{"compound": "YKSe2", "space_group": "#166", "method": "GGA-PBEsol", "lowest zone-center optical phonon frequency (negative if imaginary) [cm-1]": 101.2, "mean κ_lat (T = 300 K) [W m⁻¹ K⁻¹]": 4.422, "in-plane (⊥ c) lattice thermal conductivity at room temperature [W m⁻¹ K⁻¹]": 5.473, "c-axis κ_lat at room temperature [W m⁻¹ K⁻¹]": 2.321, "direction-averaged lattice contribution to the thermal conductivity at room temperature with every element isotopically pure [W m⁻¹ K⁻¹]": 4.536}
{"compound": "LiBGeO4", "space_group": "I-4", "system": "at 1.5 GPa", "method": "PET-OMAD-S (machine-learned potential)", "mean κ_lat (T = 300 K) [W m⁻¹ K⁻¹]": 18.37, "in-plane (⊥ c) lattice thermal conductivity at room temperature [W m⁻¹ K⁻¹]": 18.39, "c-axis κ_lat at room temperature [W m⁻¹ K⁻¹]": 18.31, "direction-averaged lattice contribution to the thermal conductivity at room temperature with every element isotopically pure [W m⁻¹ K⁻¹]": 19.09}
{"compound": "cubic rhenium trioxide", "system": "-2.25% [110] uniaxial strain", "method": "PET-OMAD-S (machine-learned potential)", "average volume per atom [Å^3/atom]": 13.1, "lab value": "unstrained ReO3 (Pm-3m): volume = 13.02 Å³/atom (diffraction)"}
{"compound": "Al4SbP3", "space_group": "#215", "method": "GGA-PBE", "mixing enthalpy with respect to F-43m AlSb and F-43m AlP [meV per atom]": 66.29}
{"compound": "Na4BrF3", "space_group": "Pm-3m", "method": "r²SCAN", "computed bandgap [eV]": 5.90}
{"compound": "Ga", "space_group": "Cmce", "system": "+5.4% shear strain between [010] and [001]", "method": "r²SCAN", "DOS within ~0.2 eV of EF [states/eV per atom]": 0.176, "mean Fermi velocity ⟨vF⟩ [10⁵ m/s]": 8.386, "ħω_p (directional average) [eV]": 5.569, "direction-averaged ρλ [10⁻¹⁶ Ω m²]": 20.22, "energy relative to the unstrained structure [meV per atom]": 8.468, "σ_shear [GPa]": 2.618}
{"compound": "cubic BAs", "space_group": "F-43m", "system": "at 10 GPa", "method": "GGA-PBEsol", "arithmetic mean of the Voigt and Reuss shear moduli [GPa]": 140.5, "Young's modulus E in the Hill approximation [GPa]": 334.4, "second-order elastic constant C11 [GPa]": 324.2, "second-order elastic constant C12 [GPa]": 107.3, "second-order elastic constant C44 [GPa]": 167.1, "lab value": "BAs (F-43m) at ambient pressure: C11 = 291 GPa (single crystal, 295 K, picosecond interferometry); BAs (cubic, F-43m) at ambient pressure: Young's modulus = 388 GPa (single crystal), C12 = 79.5 GPa (single crystal, 298 K); BAs (zinc blende, F-43m) at ambient pressure: C44 = 149 GPa (single crystal, 300 K, picosecond ultrasonics with literature bulk modulus); BAs (zincblende, F-43m) at ambient pressure: shear modulus = 128 GPa (single crystal, averaged)"}
{"compound": "Sr3BaN2Br2", "space_group": "#6", "method": "GGA-PBEsol", "average volume per atom [Å^3/atom]": 25.0}
{"compound": "zinc-blende aluminum arsenide", "space_group": "#216", "system": "0.5 GPa", "method": "GGA-PBEsol", "remark": "without LO-TO splitting", "highest phonon wavenumber at q = 0 (without LO–TO splitting) [cm-1]": 356, "lab value": "AlAs (zinc blende, F-43m) at ambient pressure: highest zone-centre phonon = 363 cm⁻¹ (Raman)"}
{"compound": "CuAgIrAl", "space_group": "#156", "method": "PET-MAD-S 1.6 (machine-learned potential)", "arithmetic mean of the Voigt and Reuss shear moduli [GPa]": 68.02, "Young's modulus E in the Hill approximation [GPa]": 176.9, "second-order elastic constant C11 [GPa]": 262.0, "second-order elastic constant C12 [GPa]": 94.17, "second-order elastic constant C13 [GPa]": 87.88, "second-order elastic constant C33 [GPa]": 263.1}
{"compound": "SbAl3As4", "space_group": "P-43m", "method": "GGA-PBEsol", "average volume per atom [Å^3/atom]": 25.1}
{"compound": "Ti2RuAl", "space_group": "P4/mmm", "method": "PET-OMAD-S (machine-learned potential)", "bulk modulus B0 [GPa]": 147}